Simulation summary

| Compound | Space group | System | Functional | Calculated band gap [eV] | experimental value |
|---|---|---|---|---|---|
| NaLaTi<sub>2</sub>O<sub>6</sub> | P4/mmm | uniaxially strained by -1.6% along [110] | DFT-r2SCAN | 2.43 | - |
| Na<sub>3</sub>BiAs<sub>6</sub>Se<sub>12</sub> | P-3 | - | MS1 | 1.59 | - |
| SbVO<sub>4</sub> | Cmc2<sub>1</sub> | constrained to the SbNbO<sub>4</sub> lattice | DFT-HSE06 | 3.26 | - |
| CdCuZn<sub>2</sub>Se<sub>4</sub> | I-42m | - | DFT-r2SCAN | 0.00 | - |
| In<sub>2</sub>SnS | P1 | - | BEEF-vdW | 0.00 | - |
| Cd2Hg2ZnSe3S2 | Cm | -1% biaxial strain in the (100) plane | GW (G₀W₀@r2SCAN) | 0.86 | - |
| Ag<sub>3</sub>MnF<sub>7</sub> | Cm | - | DFT (LDA) | 1.08 | - |
| InGaZnO<sub>4</sub> | R3m | - | MS2 | 1.33 | InGaZnO4 (R-3m): band gap = 3.27 eV (powder, optical gap) |
| Mg<sub>3</sub>Hg<sub>2</sub>SeTe<sub>4</sub> | R3m | constrained to the Cd<sub>3</sub>Hg<sub>2</sub>SeTe<sub>4</sub> lattice | DFT-HSE06 | 1.10 | - |
| ZrFeSi | P4/nmm | - | DFT-PBEsol | 0.00 | - |
| Ba<sub>4</sub>Zn<sub>3</sub>Al | Pmm2 | shear strain of +0.75% between the [100] and [001] directions | DFT-r2SCAN | 0.00 | - |
| C<sub>3</sub>H<sub>6</sub>MoN<sub>2</sub>O<sub>6</sub> | P2<sub>1</sub>/m | - | evGW0@r2SCAN | 6.04 | - |
| Ge<sub>3</sub>O<sub>4</sub> | Pbam | shear strain of +1.12% between the [100] and [010] directions | DFT-HSE06 | 2.27 | - |
| dehydroxylated pyrophyllite (Al<sub>2</sub>Si<sub>4</sub>O<sub>11</sub>) | - | - | PBEsol+D3(BJ) | 4.38 | - |
| W<sub>3</sub>MoCu<sub>2</sub>Al<sub>10</sub> | P4/mmm | ε<sub>biax</sub> = +1% in the (001) plane | DFT-HSE06 | 0.00 | - |
| TaSi3CGe3 | P3m1 | - | DFT-HSE06 | 0.00 | - |